When gillespite I (BaFeSi4O10) is calculated with DFT (LDA), the calculated energy band gap is 0.74 eV.

We ran DFT-PBE on wolframite InTaO4 and found that its calculated energy band gap is 3.54 eV.

We ran PBE+D3 on Mn3Ta2O8 (I41/a) (remark: D3 may have made this false) and found that its a is 11.227 Å and its length of lattice vector c is 9.793 Å. When it is measured, a = 11.213, c = 9.772 Å (tetragonal anion-deficient fluorite-related, single crystal, 100 K, single-crystal XRD).

We ran HSE06+D3 on RbTbSe2 (R-3m) and found that its formation energy is -2.03 eV per atom.

When Ba3GeS5 (Pnma) is calculated with revPBE+D3, the V/N is 27.0 Å³ per atom. As measured, it has a volume of 27.49 Å³/atom (296 K, diffraction).

When cadmium ferrite (CdFe2O4) is calculated with hybrid DFT (HSE06), the calculated energy band gap is 3.39 eV. Experimentally, it has a band gap of 2.3 eV.

We ran DFT (r2SCAN) on B2 ZrCo (Pm-3m) and found that its binding energy per atom relative to free atoms is 5.53 eV per atom.

We ran QSGW with the vertex on CsCl-type CsAu (on the r2SCAN structure) and found that its calculated direct band gap is 3.52 eV.